Computed values

Calculations on a neutral Nb vacancy (site 1 of 3) in Ti4Nb3 (P21/m) (28-atom cell, Nb-rich) with vdW-DF3-opt1 (remark: doubtful: it includes the strain energy of another functional's geometry) yield an E_form of 2.4 eV.

With PET-OMAD-S (machine-learned potential), we obtain for PdAuIn2 (P4/mmm) (remark: without LO-TO splitting) a highest Γ-point phonon frequency of 157 cm-1.

With DFT (PBEsol), we obtain for FeSi-type RuSi (P213) a calculated largest spacing between adjacent energy levels near the Fermi level of 0.233 eV and a calculated energy gap between occupied and unoccupied states of 0.233 eV. As measured, RuSi (P213) has a band gap of 0.26 eV (electrical transport).

With PET-OMat-S (machine-learned potential), we obtain for substitutional Mo on the Ta site (Mo_Ta) in C15 Cr₂Ta (substitution level 1/8) a ΔE_sub of 0.8 eV.

Calculations on a two-dimensional crystal of monoclinic Bi₂Sb₄Se₄Te₅ (Cm, no. 8) (1L nanosheet) with r²SCAN+D3(BJ) yield a cleavage energy Ecl of 0.3 J/m^2.

With r²SCAN+D4, we obtain for Zn substituting for Cd (site 2 of 2) in Cd2HgSe3 (R3) (1 in 8) a calculated largest spacing between adjacent energy levels near the Fermi level of 0.461 eV and a calculated energy gap between occupied and unoccupied states of 0.461 eV.

With r2SCAN meta-GGA, we obtain for substitutional Sn on the Al site (Sn_Al) in orthorhombic SrAl₂Te₄ (strontium aluminum telluride) (Cccm, no. 66) (substitution level 1/8) an a-axis length of 6.866 Å, a b-axis lattice constant of 11.83 Å, a lattice constant c of 11.90 Å, an average bond length at the dopant site (4 nearest neighbors) of 2.906 Å and a volume change per atom of 1.391 %.

With r²SCAN+D3(BJ)-ATM, we obtain for the (100) surface plane of orthorhombic BaRu₂O₆ (barium ruthenium oxide) (Pbam, no. 55) (12.0-Å-thick slab) a surface energy per unit area of 1.0 J/m^2.

With SevenNet-l3i5 (machine-learned potential), we obtain for orthorhombic intermetallic MgNiIn (Pnma, no. 62) a shear modulus (VRH average) of 21.43 GPa, an isotropic Young's modulus in the Voigt–Reuss–Hill (VRH) scheme of 58.14 GPa, a Poisson's ratio νH in the Hill approximation of 0.356, a polycrystalline longitudinal sound velocity of 4.094 km/s, an isotropic aggregate VS of 1.935 km/s and a ΘD (elastic) of 242.4 K.

With DFT (PBEsol), we obtain for the (101) surface plane of tetragonal HfSb₂ (hafnium antimonide) (I4/mcm, no. 140) (9.0-Å-thick slab) an electron work function of 4.7 eV.

Calculations on the (112̄0) surface plane of rhombohedral RbHoS₂ (rubidium holmium sulfide) (R3̄m, no. 166) (4.0-Å-thick slab) with r2SCAN meta-GGA (remark: not the ground state) yield a valence band maximum below the vacuum level of 5.4 eV.

Calculations on a neutral Se antisite on the Bi site (Se_Bi) in triclinic BaBiSe₃ (barium bismuth selenide) (P1̄, no. 2) (supercell size: 30 atoms) with r2SCAN meta-GGA yield an average nearest-neighbor outward relaxation at the defect site of -0.079 Å and a max. displacement of host atoms of 0.387 Å.

With r2SCAN meta-GGA, we obtain for substitutional vanadium on the Ga site (site 2 of 2) in monoclinic CaGa₄O₇ (calcium gallium oxide) (C2/c, no. 15) (substitution level 1/8) (remark: doubtful) a calculated largest spacing between adjacent energy levels near the Fermi level of 2.639 eV.

Calculations on neutral He at an interstitial site (Heᵢ) in trigonal TlMgO₆I (P312, no. 149) (supercell size: 27 atoms) with B3LYP yield a calculated largest spacing between adjacent energy levels near the Fermi level of 2.373 eV and a calculated energy gap between occupied and unoccupied states of 2.373 eV.

With SG4, we obtain for AlB2-type YB₂(101̄1) surface (20.5-Å-thick slab) an electron work function of 3.1 eV.

Calculations on a neutral Mn-on-Y antisite in YMnCo4 (F-43m) (24-atom cell) with r2SCAN meta-GGA yield an average DOS within approximately ±0.4 eV of the Fermi level of 0.774 states/eV per atom, an electron spin polarization in an energy window around EF of -62.83 %, a net μ_spin per cell of 45.78 μ_B and a max. atomic spin moment ms of 3.971 μ_B.

Calculations on the (100) surface plane of tetragonal GaAl₂N₃ (gallium aluminum nitride) (I4̄m2, no. 119) (7.8-Å-thick slab) with TM yield an electron affinity (EA) of 3.4 eV.

Calculations on tetragonal HfGeO₄(100) surface (P4/nbm, no. 125) (12.7-Å-thick slab) with HSE06 hybrid DFT yield a surface energy per unit area of 1.0 J/m^2.

With DFT (PBEsol), we obtain for monoclinic FeNb₂O₆ (iron niobium oxide) (C2/m, no. 12) a shear modulus (VRH average) of 47.78 GPa, an isotropic Young's modulus in the Voigt–Reuss–Hill (VRH) scheme of 125.7 GPa, a max. atomic spin moment ms of 3.333 μ_B, a Poisson's ratio νH in the Hill approximation of 0.316, a polycrystalline longitudinal sound velocity of 5.872 km/s and an isotropic aggregate VS of 3.048 km/s. When FeNb2O6 (Pbcn) is measured, the ordered moment is 3.87 μB (for Fe, 4.2 K).

With DFT (PBEsol), we obtain for neutral Cu at an interstitial site (Cuᵢ) in trigonal BaGeOsO₆ (P312, no. 149) (pure-element reservoirs, 27-atom supercell) (remark: doubtful) an E_form of 0.9 eV.

Calculations on CsMoTeO6 (P312) with HSE06 hybrid DFT (remark: doubtful: the cells may differ in a second way, such as a distortion that only some of them made, so their differences needn't come from the stated change) yield a calculated energy band gap of 0.0 eV.

With r2SCAN meta-GGA, we obtain for substitutional Al on the Sn site (Al_Sn) (site 2 of 2) in trigonal ordered Sn₀.₂₅Si₀.₇₅ (P3m1, no. 156) (substitution level 1/8) an a-axis length of 3.999 Å, a lattice constant c of 13.40 Å, an average bond length at the dopant site (4 nearest neighbors) of 2.425 Å and a volume change per atom of -1.328 %.

Calculations on monoclinic NiC₂N₂SeS (Cm, no. 8) with HSE06 hybrid DFT yield a net spin moment of 0.3 μ_B/atom.

With TM, we obtain for rhombohedral Ge₂BiGaTe₅ (R3m, no. 160) an average DOS within approximately ±0.4 eV of the Fermi level of 0.339 states/eV per atom.

With r2SCAN meta-GGA, we obtain for Sc2HfIn3 (P4/mmm) an average volume per atom of 22 Å^3/atom.

With r2SCAN meta-GGA, we obtain for substitutional Ta on the Mo site (Ta_Mo) in orthorhombic Ti₃MoSi₄ (titanium molybdenum silicide) (Pmmm, no. 47) (substitution level 1/4) an a-axis length of 3.526 Å, a b-axis lattice constant of 4.375 Å, a lattice constant c of 7.517 Å, an average bond length at the dopant site (12 nearest neighbors) of 2.781 Å and a volume change per atom of 0.670 %.

Calculations on Cu substituting for Ni in MnNi2Al4 (R-3m) (1 in 8) with DFT-LDA (remark: doubtful: it includes the strain energy of another functional's geometry) yield a ΔE_sub of 0.7 eV.

Calculations on a neutral As monovacancy (V_As) in trigonal Y₃AsTe₂ (P3̄m1, no. 164) (supercell size: 54 atoms) with r2SCAN meta-GGA yield an average DOS within approximately ±0.4 eV of the Fermi level of 0.483 states/eV per atom.

With BEEF-vdW, we obtain for a neutral Co monovacancy (V_Co) in tetragonal intermetallic CoIn₆ (P4/mmm, no. 123) (supercell size: 28 atoms) an average DOS within approximately ±0.4 eV of the Fermi level of 0.579 states/eV per atom.

Calculations on tetragonal Mn₂GeSe₄ (I4̄2m, no. 121) with MGGAC (remark: not the ground state) yield a max. atomic spin moment ms of 4.489 μ_B.

With BEEF-vdW, we obtain for neutral interstitial Hf (Hfᵢ) in tetragonal intermetallic HfZrInAl (P4mm, no. 99) (supercell size: 32 atoms) an average DOS within approximately ±0.4 eV of the Fermi level of 0.690 states/eV per atom.

Calculations on orthorhombic Sr₃MnN₃ (strontium manganese nitride) (Cmcm, no. 63) with r²SCAN+rVV10 yield a calculated largest spacing between adjacent energy levels near the Fermi level of 0.349 eV and a calculated energy gap between occupied and unoccupied states of 0.349 eV.